First-principles data

- BiSb3STe2Se3 in Cm: r2SCAN+D3(BJ) calculated minimum direct band gap 0.537 eV
- orthorhombic GeS: HSE06@PBE calculated minimum direct band gap 1.764 eV; vs experimental value: smallest direct gap = 1.59 eV (single crystal, 295 K, photoreflectance)